First-principles data

formula	space group	case	theory	remark	result
Si, doped with 10^20.4 cm⁻³ Ga, grown at 400 °C	-	-	VASP (PBEsol with hybrid band edges)	in holes, at the solubility limit	common logarithm of the doping limit per cubic centimetre 17.40
Li2MgCl4	Imma	-	a hybrid's calculation of manganese's light (HSE06 ΔSCF on r2SCAN+U's structure, scaled to measurement)	-	photon energy of Mn(II) emission 1.97 eV
ordered Sn₀.₅Si₀.₅S₂	C2/m	-	r2SCAN+rVV10	-	net magnetic moment μ 0.0 Bohr magnetons per atom
zirconium silicon selenide	P4/nmm	-	r²SCAN	-	net magnetic moment μ 0.0 Bohr magnetons per atom
Pa₂Sb	I4/mmm	(001) face	r²SCAN	-	surface energy σ 0.7 J/m2
Mo5AlSi9	I4	no spin	r²SCAN	-	crystallographic density Dx 6.22 g/cm^3; E_coh 5.37 eV atom⁻¹; total DOS at the Fermi energy 0.313 per eV per atom
Y3ThP4	I4/mmm	-	r²SCAN	-	net magnetic moment μ 0.0 Bohr magnetons per atom
Be₄P₆N₁₂S	P1	-	r²SCAN	-	net magnetic moment μ 0.0 Bohr magnetons per atom